## Ag₄SiGeS₂Te₄ (space group Cm), superlattice with 2/2 periodicity
PET-OMat-S (machine-learned potential) results
atomic volume: 28.1 Å³/atom

## FrCsPtH₂ (space group P4/nmm), superlattice with 4/4 periodicity
vdW-DF2 results
CBM effective mass: 0.41 m_e

## NiO2, sheet, two layers, turned 180°, O over Ni
LDA results
E_vac − E_VBM: 8.16 eV

## Mg₂Ag₂AsP (space group P4/nmm), superlattice with 4/4 periodicity
r²SCAN+D3(BJ) results
atomic volume: 17.9 Å³/atom

## LuNiAl₂ (space group Cmcm)
SG4 results
mean density of states in a window of roughly ±0.4 eV centred on E_F: 0.423 states/eV per atom

## CeZrS₄ (space group P4/mmm), superlattice with 1/1 periodicity
LAK results
optical absorption threshold at 10 per micron: 1.471 eV
589 nm reflectivity: 37.47 %
optical constant n at 589 nm: 3.286
Im(ñ) at 589 nm: 1.627
optical constant n at 193 nm: 2.105
Im(ñ) at 193 nm: 1.305

## Co₂PtAl₃ (space group P4/mmm)
PBEsol results
atomic volume: 12.3 Å³/atom

## ZrNbCN (space group Pmma)
TPSS results
mean density of states in a window of roughly ±0.4 eV centred on E_F: 0.310 states/eV per atom

## CsGdS₂ (space group R3̄m)
HSE06 results
magnetization M: 1.75 μB per atom

## Na₂GeO₃ (space group Cmc2₁)
r²SCAN+rVV10 results
atomic volume: 13.5 Å³/atom
experiment: volume 13.83 Å³/atom (diffraction)

## KRbGd₂Se₂S₂ (space group P2/m), superlattice with 1/1 periodicity
PBEsol results
polycrystalline longitudinal sound velocity: 3.888 km/s
transverse acoustic velocity v_T in polycrystalline form: 2.261 km/s
Debye temperature derived from elastic moduli: 245.8 K

## TiTaMo₄ (space group F4̄3m)
PBEsol results
E_form: 0.02 eV/atom

## Y₃PSbAs (space group Pmmn), superlattice with 2/2 periodicity
PET-OMAD-S (machine-learned potential) results
bulk modulus B: 74 GPa

## Mn₂FeIr₂CoAlGa (space group P4̄m2), superlattice with 2/2 periodicity
r²SCAN results
magnetization M: 1.39 μB per atom

## PdSn₄ (space group Ccce)
PBEsol results
mean density of states in a window of roughly ±0.4 eV centred on E_F: 0.385 states/eV per atom

## BaSrOTe (space group P4/nmm), superlattice with 1/1 periodicity
AM05 results
remark: doubtful: it includes the strain energy of another functional's geometry
E_form: -2.19 eV/atom

## Pt₂AuZn (space group P4/mmm)
PBEsol results
c33: 264.0 GPa
c44: 82.89 GPa
ω_max(Γ) of the simulation cell: 188.3 cm-1
ν_VRH: 0.371
polycrystalline longitudinal sound velocity: 4.056 km/s
transverse acoustic velocity v_T in polycrystalline form: 1.838 km/s

## Pd2AuZn (space group P4/mmm)
PBEsol results
atomic volume: 14.9 Å³/atom

## UBiTe (space group P4/nmm)
PBEsol+SOC results
magnetization M: 0.73 μB per atom
experiment: saturation moment per atom 0.7333 μB (single crystal, along c, 2 K, VSM magnetisation against field)

## AlB2-type ZrB₂
TM results
mean density of states in a window of roughly ±0.4 eV centred on E_F: 0.103 states/eV per atom

## TiO2-II (space group Pbcn)
PET-OMat-S (machine-learned potential) results
atomic volume: 10.5 Å³/atom
experiment: TiO2 (P42/mnm): volume 10.38 Å³/atom (diffraction)

## InSe (space group Pnnm)
r²SCAN+D4 results
optical absorption threshold at 10 per micron: 1.916 eV
589 nm reflectivity: 37.19 %
optical constant n at 589 nm: 3.989
Im(ñ) at 589 nm: 0.717
optical constant n at 193 nm: 1.619
Im(ñ) at 193 nm: 2.096

## CuAl₂Ru₂ (space group P2/c), superlattice with 2/2 periodicity
PET-OMAD-S (machine-learned potential) results
atomic volume: 13.3 Å³/atom

## NdCo₂In (space group Pmma)
GAM results
mean density of states in a window of roughly ±0.4 eV centred on E_F: 2.791 states/eV per atom
spin polarization near E_F: 38.98 %
maximum spin magnetic moment on a single atom: 3.354 μ_B